First-principles data

Mo4Pd4TiV3 (space group I4mm, No. 107) by SevenNet-0 (machine-learned potential) -> V/N 15 Å³ per atom
PVS4 (space group C2/m) by rVV10 -> V/N 20 Å³ per atom
ordered Rb0.5K0.5Cl2 (space group P-1, No. 2) by PET-MAD-S 1.6 (machine-learned potential) -> V/N 34 Å³ per atom
CdCu2SiTe4 (space group Aem2, No. 39) by r²SCAN -> V/N 28 Å³ per atom
Cd4La3Pt4 (space group Immm, No. 71) by PBEsol -> V/N 22 Å³ per atom
Ir7Al (space group Immm) by PBEsol -> V/N 14 Å³ per atom
Al4GdGe2Pt (space group C2/m, No. 12) by PBEsol -> V/N 19 Å³ per atom
Ga3PdSc2 (space group P63/mmc, No. 194) by PET-OMat-S (machine-learned potential) -> V/N 17 Å³ per atom
Ca3Ni7Si2 (space group R-3m, No. 166) by TM -> V/N 14 Å³ per atom
BaMgF4 (space group Cmc21) by PBEsol -> V/N 14 Å³ per atom; vs measured: volume = 14.47 Å³/atom (150 K, diffraction)
Ge8Mo3V (space group Immm, No. 71) by PET-OMAD-S (machine-learned potential) -> V/N 15 Å³ per atom
BaNb2O8Zr (space group P-3m1, No. 164) by PBEsol -> V/N 18 Å³ per atom
UAsS (space group P4/nmm) by r²SCAN -> V/N 21 Å³ per atom; vs measured: volume = 20.18 Å³/atom (diffraction)
AsGa3InP3 (space group R3m, No. 160) by PBEsol -> V/N 22 Å³ per atom
Fe5Ge3RuTi3 (space group Imm2, No. 44) by PBEsol -> V/N 12 Å³ per atom
Ba4Pd2TeS (space group Imma) by PET-OMAD-S+D3(BJ) (machine-learned potential) -> V/N 34 Å³ per atom